Calculated properties

ordered Zr0.5Ti0.5O2 (Pmma) | PW91 | theoretical lowest direct bandgap: 2.186 eV; vs experimental value: Zr0.5Ti0.5O2 (alloy, Pbcn): band gap 3.65 eV (diffuse reflectance at room temperature)
Mg2Ag5 (Immm) | SevenNet-0 (machine-learned potential) | E_f: -0.09 eV per atom
Mo2CoPtSi8 (P2/m) | DFT-r2SCAN (remark: doubtful: it includes the strain energy of another functional's geometry) | E_f: -0.16 eV per atom
ordered In0.5Ga0.5N (Pmn21) | GFN1-xTB (tight binding) | bulk elastic modulus: 87 GPa
In2BSb3 (Imm2), (100) surface plane, 4.2 Å thick film | DFT-PBEsol | mean nearest-neighbour distance: 2.412 Å | separation of the film's two opposite outermost atomic planes: 2.776 Å | minimum atomic pair distance r_min: 2.201 Å
AsSbBrCl2I3, sheet | MS2 (remark: doubtful: it includes the strain energy of another functional's geometry) | ΔE_mix vs. isostructural 2D AsSbCl3I3 and 2D AsSbBr3I3: 1.274 meV atom⁻¹
MnSe (P63/mmc), (10-10) surface plane, 13.1 Å thick film | DFT-PBEsol (remark: not the ground state) | γ_surf: 0.62 J m-2
fluorite-type CoSi2 (Fm-3m), neutral Co interstitial, 24-atom cell | DFT-PBE | density of states within about 0.4 eV of the Fermi energy: 0.345 states/eV per atom